formula & symmetry & functional & highest magnetic moment on any atom [μ_B] & magnetisation μ0M [T] & energy of the lowest non-ferromagnetic order relative to the ferromagnetic state [meV per magnetic atom] & experiment \\
\hline
CsVBr3 & P63/mmc & r²SCAN+U+rVV10 & 2.54 & 0.00 & -90 & ordered moment 1.87 μB (for V, at a low temperature, by neutron scattering) \\